| Compound | Symmetry | System | Functional | Remark | Result | experiment |
|---|---|---|---|---|---|---|
| Y4In4AlGaN10 | No. 10 | - | GGA-PBEsol | - | cell volume per atom 12.5 A^3/atom | - |
| FeI2 | No. 164 | two-dimensional crystal, 1 layer | rev-vdW-DF2 | not the ground state | mean NN distance 2.803 Å; thickness t measured between outermost atomic centres 3.245 Å; lattice parameter along the a axis 3.959 Å | - |
| 4Hb-TaSe2 | No. 194 | two-dimensional crystal, 1 layer | LDA | - | density of states within about 0.2 eV of the Fermi energy 0.606 states/eV per atom | - |
| MoSi2-type CuZr2 | - | - | SevenNet-0 (machine-learned potential) | - | formation energy from the elements -0.11 eV/atom | formation enthalpy -33 kJ/mol (by calorimetry) |
| C | No. 166 | two-dimensional crystal, 1 layer | LDA | - | WF 4.49 eV | C (graphene): work function 4.5 eV (monolayer, neutral graphene) |
| Zr6Co4GeSi5 | No. 8 | vanadium-on-Zr substitution (site 5 of 6), 16.7% V | GGA-PBEsol | - | lattice parameter along the a axis 9.867 Å; unit-cell edge length b 3.824 Å; length of lattice vector c 12.59 Å; mean dopant–neighbour distance over the 15 closest atoms 2.972 Å; lattice volume change on a per-atom basis -3.084 % | - |
| In2PAs | R3m | - | r²SCAN | doubtful: it includes the strain energy of another functional's geometry | formation energy from the elements -0.38 eV/atom | - |
| In4Sb3As | No. 215 | neutral point defect In_As, 32-atom cell, from the pure elements | GGA-PBEsol | doubtful | E_form 1.23 eV | - |
| Cd2SSe | No. 166 | (11-20) face, 7.9 Å film | GGA-PBE | - | surface energy σ 0.42 J m⁻² | - |
| SnCuO2 | No. 99 | two-dimensional crystal, 3 layers | r2SCAN+D3(BJ) | doubtful | density of states within about 0.2 eV of the Fermi energy 0.223 states/eV per atom | - |
| WGeSi | C2/m | (100) surface, 12.0 Å film | GGA-PBEsol | - | mean NN distance 2.605 Å; slab thickness d between the centres of the outermost atoms 10.92 Å; shortest nearest-neighbor distance 2.529 Å | - |
| ZrSiO4 | I-4m2 | (100) surface, 3.7 Å film | GGA-PBE | - | surface energy σ 0.60 J m⁻² | - |
| MgCd2ZnO4 | No. 47 | - | GGA-PBE | doubtful: it includes the strain energy of another functional's geometry | formation energy from the elements -1.36 eV/atom | - |
| Pt3Ge | C2/m | (010) surface, 11.7 Å film | GGA-PBE | - | WF 4.98 eV | - |
| NiSi2 | No. 225 | (110) face, 5.7 Å film | GGA-PBEsol | - | WF 5.06 eV | NiSi2 (Fm-3m): work function 5.03 eV |
| BiTeI | P3m1 | sheet, 1 layer | HSEsol | doubtful | conduction band minimum below the vacuum level 3.90 eV | - |
| CoAl2 | No. 139 | - | PET-OMat-S (machine-learned potential) | - | stiffness matrix element C11 139.1 GPa; stiffness matrix element C12 151.1 GPa; stiffness matrix element C13 113.1 GPa; stiffness matrix element C33 172.0 GPa; stiffness matrix element C44 125.0 GPa | - |
| HfZrSe3Te | No. 156 | point defect Bi_Te, 1 in 4 | rev-vdW-DF2 | - | density of states within about 0.4 eV of the Fermi energy 0.282 states/eV per atom | - |
| AlBNSb | No. 156 | neutral point defect V_B, 36-atom cell | GGA-PBEsol | - | density of states within about 0.4 eV of the Fermi energy 0.106 states/eV per atom | - |
| Si2SnGe | No. 8 | - | GGA-PBEsol | - | average bond length from Sn to its 4 closest atoms 2.585 Å; average bond length from Ge to its 4 closest atoms 2.410 Å | - |
| Ga2Al2P3N | I-42m | - | PET-OMat-S (machine-learned potential) | - | formation energy from the elements -0.51 eV/atom | - |
| Mg3CTe | No. 221 | neutral point defect V_Te, 40-atom cell, from the pure elements | SevenNet-l3i5 (machine-learned potential) | - | E_form 2.59 eV | - |
| alpha-cristobalite SiO2 | No. 92 | - | GGA-PBE | - | theoretical widest gap in the density of states around E_F 5.612 eV; theoretical gap between the highest occupied and lowest unoccupied levels 5.612 eV | SiO2 (phase not stated): band gap 9.0 eV (300 K) |
| SnGeSe4 | No. 10 | two-dimensional crystal, 1 layer | PBE+D3 | - | conduction band minimum below the vacuum level 5.48 eV | - |
| sudburyite (PdSb) | P63/mmc | (11-20) surface, 4.1 Å film | GGA-PBEsol | - | surface energy σ 0.75 J m⁻² | - |
| ThRu2Ge2 | No. 139 | point defect Si_Ge, 1 in 10 | r²SCAN | - | lattice parameter along the a axis 4.278 Å; length of lattice vector c 9.905 Å; mean dopant–neighbour distance over the 5 closest atoms 2.419 Å; lattice volume change on a per-atom basis -0.546 % | - |
| trigonal Se | P3121 | Sb substituting for Se, 1 in 27 | GGA-PBE | doubtful | substitutional energy -0.22 eV | - |
| Hf2ZrS5Te | No. 8 | two-dimensional crystal, 1 layer | PBE+D3(BJ) | doubtful | conduction band minimum below the vacuum level 5.09 eV | - |
| In4NPAs2 | No. 8 | - | GGA-PBE | doubtful | G_VRH 26.87 GPa; E_VRH 70.22 GPa; VRH Poisson's ratio 0.307; calculated Vickers hardness (empirical relation) 4.057 GPa; polycrystalline P-wave velocity 4.203 km s⁻¹; transverse acoustic velocity v_T in polycrystalline form 2.219 km s⁻¹ | - |
| PtNiGe2 | No. 31 | (100) face, 3.6 Å film | GGA-PBE | - | surface energy σ 0.88 J m⁻² | - |
| HfTe2 | No. 164 | two-dimensional crystal, 2 layers | LDA (VWN) | - | density of states within about 0.2 eV of the Fermi energy 0.283 states/eV per atom | - |
| Mg6SiGe2 | Immm | neutral H interstitial, 36-atom cell, from the pure elements | PET-OMat-S (machine-learned potential) | - | E_form 0.92 eV | - |